Calculated properties

- tetragonal BiNbO<sub>6</sub>Pb<sub>2</sub> (space group P4/mmm): MACE-MPA-0 (machine-learned potential) volume per atom 15.7 Å^3/atom
- orthorhombic AlGa<sub>3</sub>La<sub>2</sub>Ni<sub>2</sub> (space group Amm2), under biaxial strain of -1.5% in the (010) plane: r²SCAN+rVV10 volume per atom 19.3 Å^3/atom
- hcp Co (space group P6<sub>3</sub>/mmc): PET-OMat-S (machine-learned potential) volume per atom 10.8 Å^3/atom; vs experiment: volume = 11.07 Å³/atom (diffraction)
- Sb2SeTe2 (space group R3m), +1% uniaxial strain along [1-100]: PBE+D3(BJ) volume per atom 29.6 Å^3/atom; vs experiment: unstrained Sb2SeTe2 (R-3m): volume = 30.32 Å³/atom (302 K, diffraction)